First-principles data

HSEsol gives MgNb2O6 (Pbcn) a formation enthalpy of -2.90 eV atom⁻¹. Experiment gives MgNb2O6 (Pbcn) a formation enthalpy of -2576 kJ/mol (powder, DSC heat of reaction of MgO with Nb2O5). r²SCAN predicts that Ba3SeO6 (R-3) has a crystal density of 6.15 g/cm³, a formation energy ΔEcp relative to the most competing phases of 2 meV per atom and an E_coh of 4.79 eV atom⁻¹. r2SCAN+rVV10 gives the SrCoOS(11-20) surface (P6_3mc) a specific surface energy of 0.97 J m-2. r²SCAN gives a neutral vacant O site (Vac_O) in Cd2TiO4 (Fd-3m) (at the O-rich extreme) a ΔEf of 4.50 eV. GGA-PBEsol predicts that Sc4HfN5 (Immm) has a calculated band gap Eg of 0.00 eV. r²SCAN gives dilute-limit Mg incorporation in scandium digermanide (Cmcm) a solution energy of Mg on the Sc site of 0.56 eV, a solution energy of Mg on the Sc site at saturation of 1.09 eV, a ΔV per Mg-for-Sc substitution of 2.6 Å3 and a binding energy E_bind of the Mg–vacancy pair (Mg on the Sc sublattice) of 0.33 eV. r²SCAN gives CaPdIn2 (Cmcm) a shear modulus of 30 GPa and a Young's modulus E of 77 GPa. r²SCAN gives HfZrN (Pmn2_1) a crystal density of 10.00 g/cm³, a formation energy ΔEcp relative to the most competing phases of 2 meV per atom, an E_coh of 7.01 eV atom⁻¹ and a DOS at EF of 0.42 per eV per atom. r²SCAN gives Mg5Al7O16 (P2/m) (remark: the magnetic order is undecided) a magnetic moment per atom of 0.04 Bohr magnetons per atom. HSE06, as a correction to r2SCAN predicts that the (11-1) surface of monoclinic ZrO2 (P21/c) has a HSE06 ionization potential of 7.83 eV and a depth of the HSE06 conduction band minimum below the vacuum level of 2.62 eV. Experiment gives ZrO2 (phase not stated) an electron affinity of 2.07 eV. r²SCAN predicts that C11b Ti2Pd has a volume per atom of 15.9 Å3/atom. When it is measured, the volume is 16.00 Å³/atom (diffraction). r²SCAN gives a neutral vacant C site (Va_C) in vanadium hemicarbide (P-3m1) (at the C-rich extreme) a ΔEf of 2.94 eV. r2SCAN+rVV10 gives Y5CuTe4 (I4/m) a magnetic moment per atom of 0.00 Bohr magnetons per atom. r²SCAN gives RuIrO4 (Cmmm) a magnetic moment per atom of 0.00 Bohr magnetons per atom. r²SCAN predicts that Hf2CoPd (Fm-3m) (remark: the magnetic order is undecided) has a maximum local magnetic moment of 1.50 Bohr magnetons, a spontaneous magnetization of 0.11 T, a magnitude of the spin polarisation P at the Fermi energy of 7 % and an energy gain of the FM state over the most stable alternative spin configuration of 3 meV per magnetic atom. r2SCAN+rVV10 predicts that the (100) surface of Tl2SeO4 (Pnma) (remark: perhaps lowered by a distortion) has a specific surface energy of 0.28 J m-2. r2SCAN+rVV10 gives beryllium arsenide (I4_1/acd) (nonmagnetic calculation) a formation enthalpy of -0.17 eV atom⁻¹. r²SCAN predicts that the ZrRhCu(0 0 1) surface (Cmcm) has a specific surface energy of 1.90 J m-2. r2SCAN+rVV10 gives the La10Sb3Te3(10-12) surface (P-62m) a specific surface energy of 0.94 J m-2. r2SCAN+D4 predicts that La4Ir2Te (R-3m) has an incompressibility of 42 GPa. r²SCAN predicts that half-Heusler LiMgBi (F-43m) has a volume per atom of 25.9 Å3/atom. HSE predicts that Hg27S26Br (F-43m) has a calculated band gap Eg of 0.00 eV. r²SCAN predicts that the SrRuB(0 0 1) surface (P4/nmm) has a ΔE_H2O* (r2SCAN) of -0.90 eV, a ΔE_NH3* (r2SCAN) of -0.68 eV and an adsorption energy of H2O relative to that of NH3 at the r²SCAN level of -0.219 eV. r²SCAN predicts that Na15Sn4 (I-43d) has a magnetic moment per atom of 0.00 Bohr magnetons per atom. HSE predicts that normal spinel magnesium orthostannate has a calculated band gap Eg of 3.77 eV. a search for hops corrected in HSE06 (with a learned potential, which alone relaxed some or all structures) gives Hf2TiO6 (Pbcn) (ion: O, by: vacancy, directions: 3) (remark: here with no correction for the supercell's size) an O vacancy migration barrier for 3D diffusion (HSE06) of 1.02 eV. r²SCAN gives Rb2SrBr4 (Cmce) a r2SCAN electronic dielectric constant of 2.47. r2SCAN+rVV10 predicts that Hg8Zn3CoTe12 (P1) has a crystal density of 7.32 g/cm³, a formation energy ΔEcp relative to the most competing phases of 19 meV per atom and an E_coh of 2.15 eV atom⁻¹. r²SCAN gives the (001) surface of CaIrSi2 (Cmcm) a vacuum work function of 4.04 eV. the study of a defect in HSE06 (with r2SCAN's lattice and size correction) gives Ir replacing Mg (Ir_Mg) in Ca3MgO4 (Cmmm) an EC − ED (HSE06) of 2.15 eV, a HSE06 acceptor ionisation energy of the defect, measured from the top of the valence band of 4.19 eV and a deepest defect level from the nearest band edge (HSE06) of 2.15 eV. HSE gives cubic perovskite BaSiO3 (Pm-3m) a magnetic moment per atom of 0.00 Bohr magnetons per atom. HSE predicts that LaHf2F11 (Ibam) has a calculated band gap Eg of 9.01 eV.